First-principles data

crystal, symmetry, system, measured, functional, remark, result
Ir3RhCo6 intermetallic, P3m1, -, -, MACE-MPA-0 (machine-learned potential), -, E_f 0.05 eV per atom
VZr4S6Se4, P3m1, -, -, HSE, -, calculated VBM–CBM gap 0.00 eV
Sr2IrCoSi2 (strontium iridium cobalt silicide), P-4m2, -, -, GGA-PBEsol, -, "elastic stiffness constant C33 29.19 GPa; elastic stiffness constant C44 25.15 GPa; Poisson's ratio (Hill) 0.180; longitudinal wave velocity of the polycrystalline aggregate 3.780 km s⁻¹; speed of sound (shear waves, polycrystal) 2.362 km s⁻¹; Debye characteristic temperature from elastic data 273.4 K"
YMnNiP2 (yttrium manganese nickel phosphide), I-4m2, -, -, HSE, -, calculated VBM–CBM gap 0.00 eV
BaMnSb2 (barium manganese antimonide), P4/nmm, -, -, GGA-PBEsol, -, E_f -0.52 eV per atom
Na2AuCoO4 (sodium gold cobalt oxide), Pm, -, -, r²SCAN, -, calculated VBM–CBM gap 1.51 eV
NaScS2, R-3m, +3% uniaxial strain along [11-20], -, GW (G₀W₀@HSE06), -, calculated smallest valence-to-conduction band gap at the same k-point 4.582 eV
Ir7Ni intermetallic, Fm-3m, -, -, HSE, -, net spin moment 0.35 μB per atom
Ti3Ru3IrPt2Sn3, Imm2, "+2.25% uniaxial deformation along [100], cell otherwise fixed", -, r²SCAN, -, calculated VBM–CBM gap 0.00 eV
Mn5Ga2Sn intermetallic, I-4m2, -, -, PET-OMat-S (machine-learned potential), not the ground state, volume 13.8 Å3/atom
TiGe3, Cmcm, -, -, SOGGA, doubtful: it includes the strain energy of another functional's geometry, E_f -0.35 eV per atom
C10H8Br2Cl2N2Pt, P-1, P = 1 GPa, "C10H8Br2Cl2N2Pt (P-1) at ambient pressure: volume = 13.07 Å³/atom (150 K, diffraction)", HSE06+D3(BJ), -, volume 12.0 Å3/atom